Computed values

Crystal  Space group  System  measured  Theory  Remark  Result
ZnV2O4  I41/amd  -  ordered moment = 0.65 μB (for V, 1.8 K, neutron powder diffraction)  SOGGA  -  DOS within ~0.4 eV of E_F 0.620 states/eV per atom; maximum local spin moment 1.534 μB
CGeSi2  Pmc21, No. 26  -0.5% biaxial strain in the (100) plane  -  r2SCAN-L  -  mean atomic volume 14.9 Å^3/atom
C16H4Cl4N4  P-1, No. 2  +1% biaxial strain in the (010) plane  -  GW (G0W0 from HSE06)  -  calculated electronic band gap 3.36 eV
Mn3O6W  R-3, No. 148  -  Mn3O6W (Ni3TeO6-type, R3): ordered moment = 4.2 μB (for Mn, 5 K, neutron powder diffraction)  PBEsol  not the ground state  maximum local spin moment 4.270 μB; median of the energy distribution of optical transitions 2.008 eV
ScAlSi2  P-3m1  -  -  LDA  -  mean atomic volume 16.9 Å^3/atom
Pb3SSe2  P-3m1, No. 164  +1.5% biaxial strain in the (0001) plane, other dimensions held  -  PBEsol  -  wavenumber of the lowest-lying optical phonon at the Brillouin zone centre (negative if imaginary) 27.51 1/cm
Zr3Pd  Pm-3n  -  -  SevenNet-0 (machine-learned potential)  -  bulk modulus K 119 GPa
Cu3Ir2Ni  Pmmm, No. 47  -  -  PBEsol  -  calculated density 14.32 g cm⁻³; average nearest-neighbour interatomic distance 2.563 angstrom; lattice parameter a 2.587 angstrom; unit cell dimension b 3.609 angstrom; unit-cell parameter c 7.870 angstrom; average distance from the Ir site to its 12 nearest neighbors 2.595 angstrom
Ag6Al6MoTi2W  Fmmm, No. 69  +1.2% uniaxial strain along [010]  -  EAM (force field)  -  strain energy 0.323 meV per atom; longitudinal stress in uniaxial tension (+) or compression (−) 0.506 GPa
Ca2ZnGe  Fm-3m  -  -  PET-OMat-S (machine-learned potential)  -  mean atomic volume 24.4 Å^3/atom
Ti2NiSi2  P4/mbm  -  -  HSE06  -  wavenumber of the lowest-lying optical phonon at the Brillouin zone centre (negative if imaginary) 144.3 1/cm
AlCo4U  F-43m, No. 216  -  -  MACE-MPA-0 (machine-learned potential)  -  wavenumber of the lowest-lying optical phonon at the Brillouin zone centre (negative if imaginary) -39.28 1/cm